{"compound": "CaCdCl2H2O2", "space_group": "P3m1", "method": "r2SCAN meta-GGA", "a [Å]": 3.773, "lattice constant c [Å]": 10.02, "density ρ [g/cm3]": 3.462, "average nearest-neighbor distance [Å]": 1.729}
{"compound": "1T-hafnium(IV) sulfide", "method": "r²SCAN+D3(BJ)", "a [Å]": 3.620, "lattice constant c [Å]": 5.863, "density ρ [g/cm3]": 6.055, "average nearest-neighbor distance [Å]": 2.534, "shortest bond length from Hf to its first coordination sphere [Å]": 2.534, "distance from Hf to its farthest first-shell neighbor [Å]": 2.534, "observed": "a = 3.63, c = 5.854 Å (1T), density = 6.03 g/cm³"}
{"compound": "ordered Ge0.5Si0.5C", "space_group": "R3m", "system": "P = 5 GPa", "method": "r2SCAN meta-GGA", "a [Å]": 3.127, "lattice constant c [Å]": 16.04, "density ρ [g/cm3]": 4.577, "average nearest-neighbor distance [Å]": 1.761, "shortest bond length from Ge to its first coordination sphere [Å]": 1.952, "distance from Ge to its farthest first-shell neighbor [Å]": 1.952}
{"compound": "ordered Ba0.5Ca0.5Mo2O4", "space_group": "Amm2", "system": "uniaxial strain ∥ [001]: +3.6%", "method": "r2SCAN meta-GGA", "a [Å]": 10.06, "b lattice parameter [Å]": 3.344, "lattice constant c [Å]": 10.03, "density ρ [g/cm3]": 6.785, "average nearest-neighbor distance [Å]": 2.121, "shortest bond length from Ca to its first coordination sphere [Å]": 2.388}